Calculated properties

GGA-PBE gives MgCd2Zn2CoO6 (space group Cm) a density of 5.424 g/cm3, a mean nearest-neighbor separation of 2.019 angstrom, an a-axis lattice constant of 12.29 angstrom, a b lattice parameter of 3.375 angstrom, a cell parameter along the c axis of 8.149 angstrom and a conventional-cell β of 104.4 °.

GGA-PBEsol gives Si3C (space group P-4m2) a density of 2.744 g/cm3, a mean nearest-neighbor separation of 2.051 angstrom, a mean C–neighbor distance (4 nearest neighbors) of 1.977 angstrom and a mean Si–neighbor distance (4 nearest neighbors) of 2.175 angstrom.

rVV10 predicts that AlB2N3 (space group Amm2) has a density of 2.408 g/cm3, a mean nearest-neighbor separation of 1.522 angstrom, an a-axis lattice constant of 6.502 angstrom, a b lattice parameter of 8.166 angstrom, a cell parameter along the c axis of 4.708 angstrom and a mean B–neighbor distance (3 nearest neighbors) of 1.470 angstrom.

GGA-PBEsol gives HfTaSi4 (space group P21/m) a density of 8.578 g/cm3, a mean nearest-neighbor separation of 2.534 angstrom, an a-axis lattice constant of 7.208 angstrom, a b lattice parameter of 3.611 angstrom, a cell parameter along the c axis of 7.247 angstrom and a conventional-cell β of 104.5 °.

GGA-PBEsol gives Ba2ZrRuO6 (space group Fm-3m) a density of 6.881 g/cm3, a mean nearest-neighbor separation of 2.181 angstrom, an a-axis lattice constant of 8.160 angstrom and a mean Ba–neighbor distance (12 nearest neighbors) of 2.885 angstrom.

r²SCAN predicts that Sr4H7F (space group P-43m) has a density of 3.128 g/cm3, a mean nearest-neighbor separation of 2.527 angstrom, an a-axis lattice constant of 5.847 angstrom, a mean F–neighbor distance (4 nearest neighbors) of 2.516 angstrom and a mean H–neighbor distance (4 nearest neighbors) of 2.534 angstrom.

PBE+D3(BJ) gives InBiSb6Te12 (space group Pm) a density of 6.818 g/cm3, a mean nearest-neighbor separation of 3.018 angstrom, an a-axis lattice constant of 7.425 angstrom, a b lattice parameter of 4.283 angstrom, a cell parameter along the c axis of 19.96 angstrom and a conventional-cell β of 97.21 °.

GGA-PBEsol gives Co2LiCuO8 (space group Immm) a density of 4.814 g/cm3, a mean nearest-neighbor separation of 1.817 angstrom, an a-axis lattice constant of 5.660 angstrom, a b lattice parameter of 6.071 angstrom, a cell parameter along the c axis of 6.350 angstrom and a mean Cu–neighbor distance (6 nearest neighbors) of 1.925 angstrom.

GGA-PBE predicts that MnP-type NiSi (space group Pnma) has a density of 5.896 g/cm3, a mean nearest-neighbor separation of 2.286 angstrom and a minimum nearest-neighbour distance of 2.286 angstrom. As measured, NiSi (Pnma) has a density of 5.86 g/cm³ (B31 (MnP type)).

GGA-PBEsol predicts that NaBaBi (space group P-62m) has a density of 5.704 g/cm3, a mean nearest-neighbor separation of 3.386 angstrom, an a-axis lattice constant of 8.551 angstrom, a cell parameter along the c axis of 5.094 angstrom and a mean Bi–neighbor distance (9 nearest neighbors) of 3.469 angstrom. In the lab, NaBaBi (P-62m) shows a = 8.591, c = 5.091 Å (diffraction).

GGA-PBE gives Pt6Si2Ge (space group P-6) a density of 15.82 g/cm3, a mean nearest-neighbor separation of 2.482 angstrom, an a-axis lattice constant of 6.602 angstrom, a cell parameter along the c axis of 3.614 angstrom, a mean Ge–neighbor distance (9 nearest neighbors) of 2.691 angstrom and a mean Si–neighbor distance (9 nearest neighbors) of 2.560 angstrom.

PBE+D3(BJ) gives Nb2SeS3Br4 (space group Cm) a density of 4.688 g/cm3, a mean nearest-neighbor separation of 2.428 angstrom, an a-axis lattice constant of 6.573 angstrom, a b lattice parameter of 11.44 angstrom, a cell parameter along the c axis of 6.825 angstrom and a conventional-cell β of 110.0 °.

GGA-PBE predicts that Cu3NbSe3S (space group R3m) has a density of 5.020 g/cm3, a mean nearest-neighbor separation of 2.380 angstrom, an a-axis lattice constant of 7.955 angstrom, a cell parameter along the c axis of 10.01 angstrom, a mean S–neighbor distance (4 nearest neighbors) of 2.336 angstrom and a mean Se–neighbor distance (4 nearest neighbors) of 2.478 angstrom.

GGA-PBEsol gives MoWMn2Co4P4 (space group Pm) a density of 9.113 g/cm3, a mean nearest-neighbor separation of 2.259 angstrom, an a-axis lattice constant of 5.794 angstrom, a b lattice parameter of 3.540 angstrom, a cell parameter along the c axis of 6.657 angstrom and a conventional-cell β of 90.01 °.

GGA-PBEsol gives Cs2TiF6 (space group P-3m1) a density of 4.354 g/cm3, a mean nearest-neighbor separation of 2.155 angstrom, an a-axis lattice constant of 6.151 angstrom, a cell parameter along the c axis of 4.978 angstrom and a mean Cs–neighbor distance (12 nearest neighbors) of 3.152 angstrom. In experiments on it, the density is 4.1 g/cm³ and a = 6.213, c = 5.004 Å (295 K, diffraction).

GGA-PBEsol gives InGa2AlO6 (space group Cm) a density of 5.657 g/cm3, a mean nearest-neighbor separation of 1.880 angstrom, an a-axis lattice constant of 12.42 angstrom, a b lattice parameter of 3.096 angstrom, a cell parameter along the c axis of 5.918 angstrom and a conventional-cell β of 103.3 °.

PBE+D3(BJ) gives Sb2SeSI2 (space group Pmc21) a density of 5.643 g/cm3, a mean nearest-neighbor separation of 2.765 angstrom, an a-axis lattice constant of 4.082 angstrom, a b lattice parameter of 10.27 angstrom, a cell parameter along the c axis of 8.543 angstrom and a mean Se–neighbor distance (3 nearest neighbors) of 2.738 angstrom.

GGA-PBE predicts that Li2NbBiO6 (space group R3) has a density of 5.547 g/cm3, a mean nearest-neighbor separation of 2.030 angstrom, an a-axis lattice constant of 5.405 angstrom, a cell parameter along the c axis of 14.62 angstrom, a mean Nb–neighbor distance (3 nearest neighbors) of 1.909 angstrom and a mean Bi–neighbor distance (3 nearest neighbors) of 2.088 angstrom.

GGA-PBEsol predicts that Al3P2As (space group Cm) has a density of 2.830 g/cm3, a mean nearest-neighbor separation of 2.385 angstrom, an a-axis lattice constant of 14.53 angstrom, a b lattice parameter of 3.916 angstrom, a cell parameter along the c axis of 9.337 angstrom and a conventional-cell β of 105.7 °.

PBE+D3(BJ) gives Zr2SnPtS8 (space group C2/m) a density of 4.935 g/cm3, a mean nearest-neighbor separation of 2.470 angstrom, an a-axis lattice constant of 11.34 angstrom, a b lattice parameter of 7.229 angstrom, a cell parameter along the c axis of 8.226 angstrom and a conventional-cell β of 131.3 °.

GGA-PBEsol gives Cd4Te3Se (space group Pm-3m) a density of 7.294 g/cm3, a mean nearest-neighbor separation of 2.960 angstrom, an a-axis lattice constant of 5.920 angstrom, a mean Te–neighbor distance (6 nearest neighbors) of 2.960 angstrom and a mean Se–neighbor distance (6 nearest neighbors) of 2.960 angstrom.

GGA-PBEsol predicts that BaLaBiCl8 (space group C2) has a density of 4.517 g/cm3, a mean nearest-neighbor separation of 2.859 angstrom, an a-axis lattice constant of 8.594 angstrom, a b lattice parameter of 12.60 angstrom, a cell parameter along the c axis of 5.367 angstrom and a conventional-cell β of 103.4 °.

GGA-PBEsol predicts that TiC2O6 (space group C222) has a density of 2.725 g/cm3, a mean nearest-neighbor separation of 1.421 angstrom, an a-axis lattice constant of 4.242 angstrom, a b lattice parameter of 8.980 angstrom, a cell parameter along the c axis of 5.371 angstrom and a mean C–neighbor distance (4 nearest neighbors) of 1.389 angstrom.

GGA-PBEsol gives MgCd2Zn3O6 (space group R3) a density of 5.713 g/cm3, a mean nearest-neighbor separation of 1.997 angstrom, an a-axis lattice constant of 5.798 angstrom, a cell parameter along the c axis of 16.21 angstrom, a mean Mg–neighbor distance (4 nearest neighbors) of 1.958 angstrom and a mean Cd–neighbor distance (4 nearest neighbors) of 2.161 angstrom.